Simulation summary

YMnH₈ [Fm3̄m] by DFT-PBEsol -> formation energy from the elements -0.19 eV per atom
ZnGa₂P₄ [Pna2₁] by DFT-r2SCAN -> formation energy from the elements -0.39 eV per atom
Sr₂MgH₆ [P3̄m1] by r2SCAN+rVV10 -> formation energy from the elements -0.57 eV per atom
PtS [P42/mmc] by DFT-HSE06 -> formation energy from the elements -0.62 eV per atom; vs experimental value: formation enthalpy = -81.6 kJ/mol, or -0.423 eV/atom (cooperite)
Lu2O2IBr [R-3m] by rev-vdW-DF2 -> formation energy from the elements -2.83 eV per atom
BaO [P6₃/mmc] by DFT-r2SCAN -> formation energy from the elements -2.72 eV per atom; vs experimental value: BaO (NaCl type, Fm-3m): formation enthalpy = -553.5 kJ/mol (298 K)
zinc-blende HgS by r2SCAN+rVV10 -> formation energy from the elements -0.20 eV per atom; vs experimental value: formation enthalpy = -46.7 kJ/mol (298.15 K, critically selected value)
LaZn2P2 [P-3m1] by DFT-r2SCAN -> formation energy from the elements -0.85 eV per atom
Li3S2 [P-3m1] by DFT-r2SCAN -> formation energy from the elements -1.28 eV per atom
SrHfP2 [R-3m] by HSE06+D3 -> formation energy from the elements -1.42 eV per atom
La₂ZnAl₃ [R3̄m] by r2SCAN+rVV10 -> formation energy from the elements -0.51 eV per atom
cubic double perovskite Ba₂BiSbO₆ by DFT-HSE06 -> formation energy from the elements -2.03 eV per atom
Tl₂AgScCl₆ [C2/m] by r2SCAN+rVV10 -> formation energy from the elements -1.65 eV per atom
RbSbF₆ [R3̄] by r2SCAN+rVV10 -> formation energy from the elements -2.83 eV per atom
Te₃I₂ [C2/m] by optB86b-vdW -> formation energy from the elements 0.01 eV per atom
ThB2C [Pmma] by DFT-PBE -> formation energy from the elements -0.51 eV per atom
LaTlPb₂ [P4/mmm] by DFT-r2SCAN -> formation energy from the elements -0.54 eV per atom
Lu₅Pt₃ [P6₃/mcm] by DFT-r2SCAN -> formation energy from the elements -1.11 eV per atom
ScSiB₃O₈ [P2₁2₁2₁] by DFT-r2SCAN -> formation energy from the elements -2.89 eV per atom
NiFeP₂S₂ [P2₁/c] by DFT-r2SCAN -> formation energy from the elements -0.39 eV per atom
SCl₂ [P4̄2₁m] by r2SCAN+rVV10 -> formation energy from the elements -0.20 eV per atom
LiMg2In2 [C2/m] by DFT-r2SCAN -> formation energy from the elements -0.18 eV per atom
KZrS₂ [R3̄m] by DFT-r2SCAN -> formation energy from the elements -1.76 eV per atom
Li₈BaZn [P6̄] by DFT-PBEsol -> formation energy from the elements 0.03 eV per atom
NaBaP [P-62m] by r2SCAN+rVV10 -> formation energy from the elements -0.99 eV per atom
B33 ZrNi [Cmcm] by DFT-r2SCAN -> formation energy from the elements -0.46 eV per atom; vs experimental value: formation enthalpy = -97.1 kJ/mol (powder, calorimetry)
TaOBr₂ [C2/m] by r2SCAN+rVV10 -> formation energy from the elements -1.80 eV per atom
ZnBe(SeCN)₄ [I4̄] by DFT-r2SCAN -> formation energy from the elements -0.03 eV per atom
CuScSe2 [P3m1] by HSE06+D3 -> formation energy from the elements -1.32 eV per atom
Nb₂BN [R3̄m] by DFT-r2SCAN -> formation energy from the elements -0.89 eV per atom
TlLaSe₄ [P4/n] by DFT-r2SCAN -> formation energy from the elements -1.12 eV per atom
PbBi2CdO6 [R-3] by vdW-DF3-opt2 -> formation energy from the elements -1.17 eV per atom